Mo1 P2 V1 in Imm2; MACE-MPA-0 (machine-learned potential); V/N: 13.5 Å3/atom
tetragonal Mo5Si3 in I4/mcm, +1% biaxial strain in the (001) plane; MACE-MPA-0 (machine-learned potential); V/N: 14.4 Å3/atom [measured: unstrained Mo5Si3 (I4/mcm): volume 14.17 Å³/atom (diffraction)]
HfPtS4 in P2/m, +1.6% biaxial strain in the (001) plane; optB88-vdW; V/N: 21.0 Å3/atom
NiCuAl2 in P4/mmm; PW91; V/N: 12.8 Å3/atom
Mg2TlGa in F-43m; DFT-r2SCAN; V/N: 22.6 Å3/atom
Cs5Cl3Br2 in Cmmm, -1% uniaxial strain along [010]; MACE-MPA-0 (machine-learned potential); V/N: 39.0 Å3/atom
Ge1 Sb2 Sn1 Te5 in Cm, under biaxial strain of +2% in the (010) plane; DFT (LDA); V/N: 32.1 Å3/atom
CuAu-ordered GaAlN2 in P-4m2, -0.5% biaxial strain in the (110) plane; SevenNet-l3i5 (machine-learned potential); V/N: 11.1 Å3/atom
Al8Te4Se3S in P3m1, -2.4% biaxial strain in the (0001) plane; PBE+D3(BJ); V/N: 26.0 Å3/atom
O8 Si2 Sn1 Ti1 in Pmmm; DFT-PBE; V/N: 9.9 Å3/atom
InSc3N4 in Cmmm; DFT-PBE; V/N: 11.9 Å3/atom
B3NP2 in P3m1, +1.5% uniaxial strain along [11-20]; GFN1-xTB (tight binding); V/N: 10.1 Å3/atom
Ca1 O2 Os1 Se1 in P4/mmm, 6 GPa; DFT (LDA); V/N: 14.9 Å3/atom
ErMnSi2 in Immm; DFT-PBE; V/N: 15.9 Å3/atom
Fe1 O1 Pd1 Se1 in Pm; DFT (LDA); V/N: 12.8 Å3/atom
InAl4GaN6 in P3m1, +3% biaxial strain in the (10-10) plane; PET-OMAD-S (machine-learned potential); V/N: 11.9 Å3/atom
O9 Sr3 Ti2 Zr1 in P-3m1, under biaxial strain of -0.75% in the (11-20) plane; DFT-PBEsol; V/N: 12.4 Å3/atom
F4 Fe1 K1 Na1 in I4mm, uniaxially strained by +2% along [001]; SevenNet-l3i5+D3(BJ) (machine-learned potential); V/N: 15.3 Å3/atom
MgZn7O8 in Pm, -0.8% biaxial strain in the (010) plane; rigid-ion Morse (force field); V/N: 11.6 Å3/atom
Al2 Ga1 In1 S6 in R3; DFT-PBE; V/N: 19.1 Å3/atom
AlB2-type titanium diboride in P6/mmm, under biaxial strain of -3% in the (11-20) plane; DFT-PBEsol; V/N: 8.0 Å3/atom [measured: unstrained TiB2 (P6/mmm): volume 8.59 Å³/atom (diffraction)]
ScTaO4 (scandium tantalate) in P-4m2; SevenNet-l3i5 (machine-learned potential); V/N: 10.8 Å3/atom
MgZnO2 in P4/mmm, -1.5% biaxial strain in the (001) plane; rigid-ion Morse (force field); V/N: 9.1 Å3/atom
Hf1 Si4 Ti3 in Pm, under biaxial strain of +3% in the (001) plane; DFT-PBEsol; V/N: 15.6 Å3/atom
In2Ga2AsSb3 in Pmm2; PET-OMat-S (machine-learned potential); V/N: 31.5 Å3/atom
Al1 Ga1 Sb2 in P3m1, under biaxial strain of +1% in the (11-20) plane; DFT-PBEsol; V/N: 29.3 Å3/atom
Na1 O3 Sn1 in P4mm; DFT-PBEsol; V/N: 14.8 Å3/atom
Al4 Co1 Pt1 Ru2 in P4/mmm; MACE-MPA-0 (machine-learned potential); V/N: 13.3 Å3/atom
Ge2 Hf1 Ti1 in Pmma; DFT (LDA); V/N: 16.6 Å3/atom
Si2GeSn in R3m; MACE-MPA-0 (machine-learned potential); V/N: 24.4 Å3/atom
BaSrTi2O6 (BST50) in Amm2; SevenNet-l3i5+D3(BJ) (machine-learned potential); V/N: 12.6 Å3/atom
Ir2PtNiSi4 in Pm, -3% biaxial strain in the (100) plane; DFT-PBEsol; V/N: 13.4 Å3/atom